DFT results

Task: estimate the LAK result for Al<sub>3</sub>AsSb<sub>2</sub> [P3m1] (uniaxially strained by +3% along [0001]).
Answer: average electron effective mass 0.12 m_0

Task: estimate the DFT-PBEsol result for TiZrMoN<sub>3</sub> [I4mm].
Answer: D<sub>calc</sub> 7.362 g/cc, mean distance to the closest neighbouring atom 2.108 Å, lattice constant a 3.090 Å, cell length c 13.09 Å and Mo-site bond length averaged over the 6 nearest neighbours 2.196 Å

Experiment gives Sc (P63/mmc) a resistivity of 64.2 μΩ cm (α, hcp (A3), in the basal plane, 298 K) and a resistivity of 30 μΩ cm (hcp, along c, 298 K).
Task: estimate the DFT-r2SCAN result for hcp Sc [P63/mmc].
Answer: phonon-limited basal-plane resistivity at 300 K 84.45 μΩ cm, e-ph resistivity at 300 K (I ∥ c) 34.53 μΩ cm, electron-phonon coupling parameter 0.630 and electronic mean free path ℓ at 300 K 1.870 nm

Task: estimate the DFT (LDA) result for PtLi<sub>8</sub>O<sub>6</sub> [R-3].
Answer: direction-averaged hole mass m<sub>h</sub> (harmonic mean) 2.341 m_0

In the lab, unstrained BP (F-43m) shows a shear modulus of 136 GPa and a Young's modulus of 324 GPa.
Task: estimate the DFT-PBEsol result for zinc blende boron phosphide [F-43m] ([110]–[001] shear strain: +1.12%).
Answer: direction-averaged hole mass m<sub>h</sub> (harmonic mean) 0.279 m_0, polycrystalline shear modulus in the Voigt-Reuss-Hill approximation 163.3 GPa, E<sub>Hill</sub> 370.7 GPa, strain energy per atom 0.846 meV per atom and shear stress 2.100 GPa

As measured, unstrained BaS (Fm-3m) has a volume of 32.58 Å³/atom (diffraction).
Q: What does DFT-PBE give for rock-salt BaS [Fm-3m] (+1% biaxial strain in the (001) plane)?
A: The mean atomic volume is 34.6 Å^3/atom.

Q: What does PET-OMAD-S (machine-learned potential) give for AlGa<sub>2</sub>As<sub>3</sub> [I-4m2] (remark: without LO-TO splitting)?
A: The highest Γ-point phonon frequency is 364 cm-1.

Task: estimate the DFT-PBEsol result for BaS3 [P-421m] (-3% biaxial strain in the (110) plane).
Answer: longitudinal wave velocity of the polycrystalline aggregate 4.633 km s⁻¹, polycrystalline shear wave velocity 2.664 km s⁻¹ and θ<sub>D</sub>^el 311.2 K